Ca2PI (R-3m), -2.4% biaxial strain in the (11-20) plane by mBJ -> harmonic mean of the directional hole effective masses 0.870 m_0
MoCoRhCu (I$\bar{4}$m2, #119) by PBEsol -> lowest optical phonon frequency at Γ (imaginary shown as negative) 154.7 cm^-1, ab-plane electron-phonon resistivity at 300 K 21.24 μΩ·cm, c-axis electron-phonon resistivity at 300 K 55.34 μΩ·cm, electron-phonon coupling strength λ 0.468, electronic mean free path at T = 300 K 3.957 nm
rock-salt NaCl (Fm-3m), +1.5% biaxial strain in the (001) plane by PBEsol (remark: without LO-TO splitting) -> highest optical phonon frequency at Γ 182 cm^-1 [measured: NaCl (Fm-3m): highest zone-centre phonon 164 cm⁻¹ (film, far-infrared transmission)]
ScAl$_2$N$_3$ (P3m1, #156) by GW (G₀W₀@PBE) -> calculated E$_{gap}$ 4.07 eV
w-BN (P63mc), -1.2% biaxial strain in the (10-10) plane by PBEsol -> calculated min. direct gap 8.198 eV [measured: BN (hexagonal (h-BN), P63/mmc): smallest direct gap 6.45 eV (film, doped, 300 K, photocurrent excitation spectroscopy)]
InBAs$_2$ (P$\bar{4}$m2, #115) by LDA -> volume 19.5 Å3/atom
In$_3$P$_2$As (P3m1, #156) by PET-OMAD-S (machine-learned potential) -> volume 26.3 Å3/atom
wurtzite CdS (P63mc) by LDA (VWN) -> calculated min. direct gap 0.949 eV [measured: band gap 2.42 eV (bulk)]
GeSi$_3$ (P$\bar{4}$m2, #115) by PET-OMAD-S (machine-learned potential) -> compression modulus 82 GPa
α-ThSi2-type lanthanum disilicide by PBEsol -> compression modulus 86 GPa
AlGa$_3$Sb$_4$ (P$\bar{4}$3m, #215) by PET-OMAD-S (machine-learned potential) -> compression modulus 48 GPa
LaIrSi$_3$ (I4mm, #107), (001)-plane biaxial strain: -1% by r²SCAN -> volume 17.9 Å3/atom [measured: unstrained LaIrSi3 (I4mm): volume 18.04 Å³/atom (diffraction)]
Al2CGe (P63/mmc) by LDA -> E$_f$ -0.02 eV per atom
GeSiO$_4$ (I$\bar{4}$, #82) by PBEsol -> calculated min. direct gap 4.830 eV
MoW2 (I4/mmm), on the lattice of NbW2 by SCAN -> electronic DOS in a window of about ±0.2 eV centered on the Fermi energy 0.473 states/eV per atom, Fermi velocity averaged over the Fermi surface 7.528 10⁵ m/s
ZnSe (zinc selenide) by WC -> calculated E$_{gap}$ 1.22 eV [measured: band gap 2.67 eV (zincblende)]